DFT results

## rhombohedral MoZrC2 in R3m, #160
DFT-HSE06 results
formation energy per atom: -0.49 eV per atom

## monoclinic SnHf3O8 in P2, #3
DFT-PBEsol results
formation energy per atom: -3.07 eV per atom

## tetragonal CGSe (CuGaSe2) in P-4m2, #115
rMS-RPBEl results
formation energy per atom: -0.38 eV per atom
experiment: CuGaSe2 (I-42d): formation enthalpy -316.6 kJ/mol

## PtSb2 in Pnnm
DFT-HSE06 results
formation energy per atom: -0.61 eV per atom
experiment: PtSb2 (Pa-3): formation enthalpy -161 kJ/mol (at 298 K, by direct synthesis calorimetry)

## cubic Rh3HfB in Pm-3m, #221
AM05 results
formation energy per atom: -0.79 eV per atom

## tetragonal Al4CuIr5 in P4/mmm, #123
DFT-r2SCAN results
formation energy per atom: -0.82 eV per atom

## V4NbC4 in I4/m
r2SCAN+SOC results
formation energy per atom: -0.64 eV per atom

## rhombohedral Al9LaCa2 in R-3m, #166
PET-OMat-S (machine-learned potential) results
formation energy per atom: -0.33 eV per atom

## hexagonal AlAuHf in P63/mmc, #194
r2SCAN-L results
formation energy per atom: -0.47 eV per atom

## tetragonal ZnPt2Y in I4/mmm, #139
DFT (LDA) results
formation energy per atom: -0.87 eV per atom

## Ir2CuZn in C2/m
RPA@PBEsol results
remark: doubtful: it includes the strain energy of another functional's geometry
formation energy per atom: -0.06 eV per atom

## cubic SnPdYLi in F-43m, #216
DFT-PBEsol results
formation energy per atom: -0.86 eV per atom

## cubic AlPdIrZr in F-43m, #216
rev-vdW-DF2 results
remark: doubtful: it includes the strain energy of another functional's geometry
formation energy per atom: -0.82 eV per atom

## PbMoF6 in R-3
optB86b-vdW results
remark: doubtful: it includes the strain energy of another functional's geometry
formation energy per atom: -2.46 eV per atom

## tetragonal CdZnMg2O4 in I-4, #82
PBEsol+D3(BJ) results
remark: doubtful: it includes the strain energy of another functional's geometry
formation energy per atom: -1.94 eV per atom

## Os4Al3Si in P4/mmm
DFT-r2SCAN results
formation energy per atom: -0.46 eV per atom

## tetragonal AlGa2ScN4 in P-42m, #111
DFT-PBEsol results
formation energy per atom: -1.04 eV per atom

## monoclinic AgBaSbSe3 in P21/m, #11
r2SCAN+SOC results
remark: doubtful: it includes the strain energy of another functional's geometry
formation energy per atom: -0.94 eV per atom

## cubic gallium(III) antimonide (GaSb) in Fm-3m, #225
RPA@r2SCAN results
formation energy per atom: 0.04 eV per atom
experiment: GaSb (F-43m): formation enthalpy -41.8 kJ/mol (298 K)

## Cd5Se4Te in R-3m
DFT-PBEsol results
formation energy per atom: -0.43 eV per atom

## trigonal Mo3VZr2N6 in P312, #149
DFT (LDA) results
formation energy per atom: -1.45 eV per atom

## monoclinic Nb3TaP4 in Cm, #8
optB88-vdW results
remark: doubtful: it includes the strain energy of another functional's geometry
formation energy per atom: -0.98 eV per atom

## orthorhombic Li2Na2Cs4TeSe3 in Fmm2, #42
optB88-vdW results
remark: doubtful: it includes the strain energy of another functional's geometry
formation energy per atom: -1.21 eV per atom

## rhombohedral TiLa2CaO6 in R-3, #148
DFT-HSE06 results
formation energy per atom: -3.39 eV per atom